Ca2AsH in Cmcm, lead incorporated on the calcium sublattice (Pb_Ca) (12-fold site), 1 out of 16 / B3LYP+SOC / calculated largest E_g near the Fermi energy 2.153 eV / calculated E_LUMO − E_HOMO 2.153 eV
monoclinic InNbO4, selenium incorporated on the indium sublattice (Se_In), 1 out of 4 / GGA-PBEsol / calculated largest E_g near the Fermi energy 1.898 eV / calculated E_LUMO − E_HOMO 0.363 eV
In5AlP5As in Pm / SOGGA / calculated largest E_g near the Fermi energy 0.606 eV / calculated E_LUMO − E_HOMO 0.606 eV
SiS2 in P21/c, bismuth incorporated on the silicon sublattice (Bi_Si), 1 out of 12 / HSE06+D3(BJ) / calculated largest E_g near the Fermi energy 2.338 eV / calculated E_LUMO − E_HOMO 0.998 eV / total magnetic moment per cell 1 Bohr magnetons / largest local magnetic moment (spin contribution) 0.226 Bohr magnetons
Ag2Ga2Se3Te in C2, germanium incorporated on the gallium sublattice (Ge_Ga), 1 out of 8 / HSE06 hybrid DFT / calculated largest E_g near the Fermi energy 0.705 eV / calculated E_LUMO − E_HOMO 0.000 eV
Ba3V2O8 in R-3m, Y substituting for V, 1 in 4 / HSE06 hybrid DFT / calculated largest E_g near the Fermi energy 4.725 eV / calculated E_LUMO − E_HOMO 4.725 eV [experimental value: undoped Ba3V2O8 (rhombohedral, R-3m): optical gap = 4.0 eV (fundamental absorption boundary, optical absorption)]
Bi2InSe4Cl in C2/m, neutral vacant selenium site (Va_Se) (next to 1 Bi and 2 In), 24-atom supercell / HSE06 hybrid DFT (remark: doubtful) / calculated largest E_g near the Fermi energy 1.498 eV / calculated E_LUMO − E_HOMO 0.000 eV
Sb3AsS6, neutral vacant arsenic site (Va_As) in a sheet, 40-atom supercell / r2SCAN meta-GGA / calculated largest E_g near the Fermi energy 1.128 eV / calculated E_LUMO − E_HOMO 0.000 eV
Ag2Al2S3Se in C2, phosphorus incorporated on the sulfur sublattice (P_S) (site 1 of 2), 1 out of 12 / DSH / calculated largest E_g near the Fermi energy 1.616 eV / calculated E_LUMO − E_HOMO 1.379 eV / total magnetic moment per cell 1 Bohr magnetons / largest local magnetic moment (spin contribution) 0.283 Bohr magnetons
Ga3Al2As5 in Cm, zinc incorporated on the gallium sublattice (Zn_Ga) (site 2 of 2), 1 out of 9 / PBEsol+D3(BJ) / calculated largest E_g near the Fermi energy 0.937 eV / calculated E_LUMO − E_HOMO 0.000 eV [experimental value: Al0.40Ga0.60As (alloy, F-43m): band gap = 1.92 eV (film, 296 K, band-edge photoluminescence peak energy, composition by AES)]
Cu2HgO4 in I41/a, gallium incorporated on the mercury sublattice (Ga_Hg), 1 out of 4 / HSE06 hybrid DFT / calculated largest E_g near the Fermi energy 1.371 eV / calculated E_LUMO − E_HOMO 0.000 eV
NaAg3S2 in Fd-3m, copper incorporated on the silver sublattice (Cu_Ag), 1 out of 12 / AK13 / calculated largest E_g near the Fermi energy 2.166 eV / calculated E_LUMO − E_HOMO 2.166 eV
Hg2InAlCl4 in Cm, lead incorporated on the indium sublattice (Pb_In), 1 out of 4 / HSE06 hybrid DFT / calculated largest E_g near the Fermi energy 0.869 eV / calculated E_LUMO − E_HOMO 0.000 eV
WO3 in Pbcm / r2SCANh / calculated largest E_g near the Fermi energy 2.512 eV / calculated E_LUMO − E_HOMO 2.512 eV [experimental value: WO3 (P21/c): band gap = 2.7 eV]
InGaAlP3 in Pm, neutral In-on-Al antisite (site 2 of 2), 24-atom cell / r2SCAN meta-GGA / calculated largest E_g near the Fermi energy 1.743 eV / calculated E_LUMO − E_HOMO 1.743 eV
Mg4Zn4S5Se3 in P3m1, indium incorporated on the zinc sublattice (In_Zn) (site 4 of 4), 1 out of 12 / HSE06 hybrid DFT (remark: doubtful: a missing or small moment may come from starting with too little spin, or none) / calculated largest E_g near the Fermi energy 2.396 eV / calculated E_LUMO − E_HOMO 0.000 eV / total magnetic moment per cell 0.000 Bohr magnetons / largest local magnetic moment (spin contribution) 0.000 Bohr magnetons
vacancy-ordered double perovskite Cs2TeI6, bromine incorporated on the iodine sublattice (Br_I), 1 out of 24 / TASK / calculated largest E_g near the Fermi energy 2.018 eV / calculated E_LUMO − E_HOMO 2.018 eV [experimental value: undoped Cs2TeI6 (Fm-3m): optical gap = 1.5 eV (powder, 300 K, UV-visible absorption onset)]
Sb2Se3 in P21/m, arsenic incorporated on the selenium sublattice (As_Se) (site 3 of 3), 1 out of 24 / HSE06 hybrid DFT (remark: doubtful: the cells may differ in a second way, such as a distortion that only some of them made, so their differences needn't come from the stated change) / calculated largest E_g near the Fermi energy 0.718 eV [experimental value: undoped Sb2Se3 (phase not stated): band gap = 1.2 eV (direct, approximate)]
InBiO4 in P2/c, fluorine incorporated on the oxygen sublattice (F_O) (next to 2 Bi and 1 In), 1 out of 16 / HSE06 hybrid DFT / calculated largest E_g near the Fermi energy 1.522 eV / calculated E_LUMO − E_HOMO 0.000 eV
AgAlO2 in I-42d / TM / calculated largest E_g near the Fermi energy 0.715 eV / calculated E_LUMO − E_HOMO 0.715 eV [experimental value: AgAlO2 (β, cristobalite type): band gap = 2.83 eV]
CaPbTi2O6 in Amm2 / HISS / calculated largest E_g near the Fermi energy 4.497 eV / calculated E_LUMO − E_HOMO 4.497 eV
Li2CrO4 in R-3 / GGA-PBEsol / calculated largest E_g near the Fermi energy 2.912 eV / calculated E_LUMO − E_HOMO 2.912 eV
HgZn2S2Te in P3m1, selenium incorporated on the sulfur sublattice (Se_S) (site 2 of 4), 6.25% Se-doped / r2SCANh+SOC (remark: doubtful: the cells may differ in a second way, such as a distortion that only some of them made, so their differences needn't come from the stated change) / calculated largest E_g near the Fermi energy 0.305 eV / calculated E_LUMO − E_HOMO 0.305 eV
KAcCl4 in P4/mmm, neutral H interstitial, 24-atom cell / HISS / calculated largest E_g near the Fermi energy 5.543 eV / calculated E_LUMO − E_HOMO 5.543 eV / total magnetic moment per cell 1 Bohr magnetons / largest local magnetic moment (spin contribution) 0.910 Bohr magnetons
Ca3Mg2Cu2P4 in P-3m1, neutral calcium-on-magnesium antisite (Ca_Mg), 33-atom supercell / HSE06 hybrid DFT / calculated largest E_g near the Fermi energy 0.984 eV / calculated E_LUMO − E_HOMO 0.984 eV
Tl2ZrBr6 in R-3, hafnium incorporated on the zirconium sublattice (Hf_Zr), 1 out of 4 / r2SCAN meta-GGA / calculated largest E_g near the Fermi energy 2.940 eV / calculated E_LUMO − E_HOMO 2.940 eV
GeSe2 in I-42d / WC / calculated largest E_g near the Fermi energy 1.690 eV / calculated E_LUMO − E_HOMO 1.690 eV [experimental value: GeSe2 (P21/c): band gap = 2.74 eV (at an unstated temperature)]
BaMg2As2O8 in R-3, tin incorporated on the arsenic sublattice (Sn_As), 1 out of 8 / HISS / calculated largest E_g near the Fermi energy 5.481 eV / calculated E_LUMO − E_HOMO 0.000 eV / total magnetic moment per cell 1 Bohr magnetons / largest local magnetic moment (spin contribution) 0.807 Bohr magnetons
Ge5Si in P2/m, boron incorporated on the silicon sublattice (B_Si), 1 out of 8 / HSE06 hybrid DFT / calculated largest E_g near the Fermi energy 0.811 eV / calculated E_LUMO − E_HOMO 0.000 eV
BaCa2ZnSe4 in Cmcm / HSE06 hybrid DFT / calculated largest E_g near the Fermi energy 2.617 eV / calculated E_LUMO − E_HOMO 2.617 eV
wakefieldite (YVO4), cerium incorporated on the yttrium sublattice (Ce_Y), 1 out of 6 / r2SCAN meta-GGA / calculated largest E_g near the Fermi energy 3.290 eV / calculated E_LUMO − E_HOMO 0.000 eV [experimental value: undoped YVO4 (zircon, I41/amd): band gap = 3.8 eV (single crystal, optical absorption and reflectance)]
MoWO6 in P4mm, niobium incorporated on the tungsten sublattice (Nb_W), 1 out of 4 / WC / calculated largest E_g near the Fermi energy 0.436 eV / calculated E_LUMO − E_HOMO 0.000 eV